According to HSE06+D3, rhombohedral AsN9 (R-3) (at the lattice parameters of SbN9) has an average distance from each atom to its closest neighbor of 1.237 Å and a ⟨d⟩ from the As site to its 3 NNs of 1.913 Å.

According to PET-OMat-S (machine-learned potential), monoclinic Zn6SSe2Te3 (Pm) (ε_biax = +1.5% in the (001) plane) has a volume of 26.4 Å^3/atom.

According to PET-MAD-S 1.6+D3(BJ) (machine-learned potential), orthorhombic Ga4InP4Sb (Imm2) (ε_biax = +1% in the (001) plane) has an E_strain of 1.498 meV per atom and an average of the two in-plane principal stresses (tension taken as positive) of 1.043 GPa.

At the r²SCAN level, L12 Co3Nb (Pm-3m) ([001] axis strained uniaxially by +0.8%) shows a D_calc of 9.564 g/cc, an average distance from each atom to its closest neighbor of 2.540 Å, a shortest Nb–neighbor distance in the first coordination shell of 2.540 Å, a longest Nb bond length in the first coordination shell of 2.553 Å and a mean ε_trans of -0.248 %.

At the HSE level, rhombohedral SrGeF6 (R-3m) shows an incompressibility of 61 GPa.

At the PET-OMat-S (machine-learned potential) level, rhombohedral NbLi3S3Se (R3m) shows a lowest zone-centre optic mode frequency (negative when imaginary) of 73.24 cm^-1.

According to SOGGA, tetragonal AlZnZr2 (P4/mmm) has a second-order elastic constant C13 of 94.25 GPa, a second-order elastic constant C33 of 153.0 GPa, a second-order elastic constant C44 of 94.91 GPa, a VRH Poisson's ratio of 0.312, a polycrystalline P-wave velocity of 5.312 km s⁻¹ and a shear sound speed (polycrystalline) of 2.775 km s⁻¹.

According to DD-r2SCANH, trigonal PbP2O6F2 (P-3) has a theoretical band gap of 6.25 eV.

According to r2SCAN+rVV10, trigonal MoNb2Se4Te2 (P3m1) has a volume of 24.2 Å^3/atom.

According to GGA-PBEsol, Ni5Ge (C2/m) has an average DOS within approximately ±0.2 eV of the Fermi level of 1.327 states/eV per atom, a spin polarization around the Fermi energy of -19.23 % and a max. atomic spin moment m_s of 0.146 μB.

According to LDA (VWN), trigonal Mo4Ta2Nb3 (P-3m1) (remark: doubtful) has an average DOS within approximately ±0.2 eV of the Fermi level of 0.665 states/eV per atom.

At the GGA-PBEsol level, MgCu2O3 (Cmmm) shows a theoretical band gap of 0.00 eV. Measurements on MgCu2O3 (Pmmn) find a band gap of 1.0 eV.

At the HSE level, Ca2HfO4 (I4/mmm) (at 15 GPa) shows a theoretical minimum vertical band gap of 5.465 eV, a modulus of rigidity (Hill average) of 94.16 GPa, a Young's modulus E in the Hill approximation of 244.8 GPa, a second-order elastic constant C11 of 428.9 GPa, a second-order elastic constant C12 of 75.67 GPa and a second-order elastic constant C13 of 115.1 GPa.

According to r²SCAN, orthorhombic PtCoMnV (Pmmm) (remark: doubtful) has an incompressibility of 162 GPa.

According to r²SCAN, orthorhombic Al5Cr2V2 (Immm) (ε_biax = -1% in the (001) plane) has an average DOS within approximately ±0.2 eV of the Fermi level of 0.521 states/eV per atom, a spin polarization around the Fermi energy of -28.90 %, a max. atomic spin moment m_s of 3.118 μB, an E_strain of 7.771 meV per atom and an average of the two in-plane principal stresses (tension taken as positive) of -2.731 GPa.

At the GGA-PBEsol level, orthorhombic HgZnCdMgSe4 (Pmm2) shows a lattice constant a of 4.193 Å, a b of 4.204 Å, a c-axis length of 11.94 Å, a D_calc of 5.671 g/cc and an average distance from each atom to its closest neighbor of 2.553 Å.

At the PBE0-1/3 level, VTe (Cmcm) shows a max. atomic spin moment m_s of 2.498 μB.

At the PET-OMat-S (machine-learned potential) level, orthorhombic Mo5Al (Cmmm) (+1.5% biaxial (010) strain at constant perpendicular cell length) shows an E_strain of 9.999 meV per atom and an average of the two in-plane principal stresses (tension taken as positive) of 6.621 GPa.

According to PET-OMAD-S (machine-learned potential), hexagonal PbBa2Br3I3 (P-62c) has a volume of 34.2 Å^3/atom.

At the HISS level, cubic Sc2Ca6O (Fm-3m) shows a VRH Poisson's ratio of 0.315.

According to r2SCAN+SOC, hexagonal InPt2 (P6_3/mmc) has a theoretical band gap of 0.00 eV.

At the PBEsol+SOC level, monoclinic NiPdFeCo (P2/m) shows a theoretical band gap of 0.00 eV.

According to HSE, monoclinic Hg2Zn3MgTe6 (C2) (ε_biax = -0.8% in the (001) plane) has a longest Hg bond length in the first coordination shell of 2.828 Å and an out-of-plane strain ε_⊥ for the (001) orientation of 0.960 %.

According to HSE, rhombohedral Pb4SiGe3 (R3m) (remark: doubtful: it includes the strain energy of another functional's geometry) has a formation energy from the elements of 0.35 eV per atom.